First-principles data

NbNiGe (niobium nickel germanide) (space group Pnma, #62), (010) face, 3.7 Å film | HSE | calculated electronic band gap 0.00 eV
LaCoGeN (space group P4/nmm), (100) surface, 7.6 Å film | r2SCAN+rVV10 | calculated electronic band gap 0.00 eV
CdCl$_2$ (cadmium chloride) (space group R$\bar{3}$m, #166) | r2SCAN+D3(BJ) | calculated electronic band gap 4.11 eV [observed: band gap = 6.4 eV (single crystal, near-normal-incidence reflectance)]
matlockite-type BaFI(100) surface (space group P4/nmm, #129), 9.2 Å film | HSE06@PBE | calculated electronic band gap 4.58 eV
AsBrS (space group P2$_1$/m, #11) | rVV10 | calculated electronic band gap 1.12 eV [observed: AsBrS (phase not stated): band gap = 2.5 eV (temperature dependence of conductivity)]
InGeGaTe3 (space group P3m1), (11-20) surface, 8.4 Å film | HSE | calculated electronic band gap 0.00 eV
Cd5S2Se3 (space group I-4m2) | HSEsol | calculated electronic band gap 1.52 eV
Sc$_3$ZnAl$_3$Ge$_2$ (scandium zinc aluminum germanide) (space group P$\bar{6}$2m, #189) | HISS | calculated electronic band gap 0.00 eV
Al$_2$Ir$_2$NiZnZr$_3$(010) surface (space group Amm2, #38), 12.2 Å film | HSE | calculated electronic band gap 0.00 eV
Mg2STe (space group R3m), (11-20) surface, 8.5 Å film | HSE | calculated electronic band gap 3.25 eV
Sn3SiO8 (space group P3) | HSE | calculated electronic band gap 4.24 eV
PtCoGe (platinum cobalt germanide) (space group P3m1, #156), (11$\bar{2}$0) face, 4.0 Å film | HSE | calculated electronic band gap 0.00 eV
beta-BiF$_3$(100) surface, 16.3 Å film | HSE | calculated electronic band gap 5.66 eV
Sb$_3$Se$_2$ (space group C2/m, #12) | GGA-PBEsol | calculated electronic band gap 0.00 eV
Sc7Rh2Se2 (space group Imm2), (010) surface, 14.0 Å film | HSE | calculated electronic band gap 0.00 eV
MnPdNi intermetallic (space group P$\bar{6}$m2, #187) | HSE | calculated electronic band gap 0.00 eV